Simulation summary

Q: What does r2SCAN+rVV10 give for petzite (Ag3AuTe2)?
A: The atomic volume is 23.2 Å^3/atom.
When it is measured, the volume is 23.37 Å³/atom (diffraction).